We ran PET-MAD-S 1.6+D3(BJ) (machine-learned potential) on H3CdSBr3 in P1 and found that its isotropic shear modulus μ (Hill approximation) is 5.45 GPa, its polycrystalline Young's modulus (Hill) is 14.35 GPa and its Hill-averaged Poisson ratio is 0.317.
When Ni2Ti2SiGe in P21/m (under an applied pressure of 4 GPa) is calculated with DFT (PBEsol), the cell volume per atom is 12.9 Å³ per atom.
We ran DFT-LDA on L10 AuFe and found that its magnetic moment per atom is 1.39 μB per atom.
We ran r2SCAN meta-GGA on AsAuF6 in Fm-3m and found that its density is 4.300 g/cm³, its ⟨dNN⟩ is 1.841 Å, its a is 8.416 Å and its average nearest-neighbor distance at the 6-coordinate As site is 1.754 Å.
When Al6NiIrRu4 in P4mm is calculated with r2SCAN meta-GGA, the formation enthalpy is -0.80 eV per atom.
When SnAuBa in Pnma is calculated with HSE06 hybrid DFT (remark: doubtful: it includes the strain energy of another functional's geometry), the formation enthalpy is -0.69 eV per atom.
When Sc3CoPt2 in P4/mmm is calculated with DFT-LDA, the density of states within about 0.2 eV of the Fermi energy is 0.647 states/eV per atom, the spin polarization near the Fermi level is -4.16 % and the maximum local spin moment is 0.216 Bohr magnetons.
When SbGaO3 in Pnma is calculated with DFT (PBEsol), the cell volume per atom is 11.3 Å³ per atom.
We ran MS1 on Pb5Ge2Sn3 in Imm2 (ε_biax = +2% in the (010) plane, all other strains zero) and found that its density of states within about 0.2 eV of the Fermi energy is 0.232 states/eV per atom.
We ran vdW-DF-cx on Al3Cu2 in P-3m1 (uniaxially strained by +2.4% along [1-100], zero transverse strain) and found that its density of states within about 0.2 eV of the Fermi energy is 0.303 states/eV per atom, its E(ε) − E(0) is 4.796 meV per atom and its uniaxial stress (tension positive) is 3.893 GPa.
We ran HSE06+D3 on Bi3S3O2 in I4/mmm (under an applied pressure of 1 GPa) and found that its change in cell volume is -1.398 %.
We ran r2SCAN meta-GGA on Mo4Ta3 in R3m and found that its density is 13.27 g/cm³, its ⟨dNN⟩ is 2.741 Å, its a is 4.528 Å, its cell parameter along the c axis is 19.59 Å and its shortest Mo nearest-neighbor distance is 2.695 Å.
When SnHfSr2Se6 in P4mm is calculated with HSE06 hybrid DFT, the theoretical VBM–CBM gap is 0.00 eV.
When TaTi5Sb2 in P-4m2 (-1% [001] uniaxial strain) is calculated with MACE-MPA-0 (machine-learned potential), the E(ε) − E(0) is 1.147 meV per atom and the uniaxial stress (tension positive) is -2.105 GPa.
When Ni3Pt2B2 in C2/m is calculated with DFT-LDA, the density of states within about 0.2 eV of the Fermi energy is 0.483 states/eV per atom.
When PdAgCo4 in P4/mmm is calculated with EAM (force field), the cell volume per atom is 12.9 Å³ per atom.
When Sn5S7 in P-3m1 is calculated with DFT-LDA, the theoretical VBM–CBM gap is 0.00 eV.
When InAl2N2As in P3m1 is calculated with HSE06 hybrid DFT, the density of states within about 0.4 eV of the Fermi energy is 0.136 states/eV per atom.
We ran GW (G0W0 from r²SCAN) on MoSr3O6 in C2/m and found that its theoretical VBM–CBM gap is 3.90 eV.
We ran DFT (PBEsol) on HfTiSi2O8 in I-4m2 (on the lattice of HfSnSi2O8) and found that its low-frequency dielectric constant is 21.4.
When POI3 in Pmn21 (+1% [001] uniaxial strain) is calculated with PET-MAD-S 1.6+D3(BJ) (machine-learned potential), the E(ε) − E(0) is 0.086 meV per atom and the uniaxial stress (tension positive) is 0.072 GPa.
We ran rVV10 on C17H15NO4 in P1 ((001) in-plane biaxial strain of +2%) and found that its cell volume per atom is 9.4 Å³ per atom. In the lab, unstrained C17H15NO4 (P1) shows a volume of 10.02 Å³/atom (293 K, diffraction).
We ran PET-OMat-S (machine-learned potential) on Nb2PtNi in P21/m and found that its isotropic shear modulus μ (Hill approximation) is 75.67 GPa, its polycrystalline Young's modulus (Hill) is 201.1 GPa, its Hill-averaged Poisson ratio is 0.329, its polycrystalline longitudinal sound velocity is 5.034 km/s, its transverse sound velocity vt of the polycrystalline aggregate is 2.543 km/s and its θD from the mean sound velocity is 339.7 K.
We ran r²SCAN+D3(BJ) on CuNCO in Cmcm (under an applied pressure of 8 GPa) and found that its me* is 0.53 m_0.